Simulation summary

WSSe in R3m | GW (G0W0 from PBE) | computed energy band gap 1.17 eV; vs experiment: WSSe (R3m): optical gap 1.84 eV (film, 1 layer, photoluminescence band centre)
SrPbTi2O6 in Pmm2, -0.75% biaxial strain in the (010) plane | PBE (remark: doubtful) | hole effective mass mh* harmonically averaged over directions 0.884 m0
MnFePdNi in P4mm | PBEsol | average volume per atom 12.5 A^3/atom
AlZrHfN3 in P3m1 | SevenNet-l3i5 (machine-learned potential) | lowest optical phonon frequency at Γ (imaginary shown as negative) 126.4 cm-1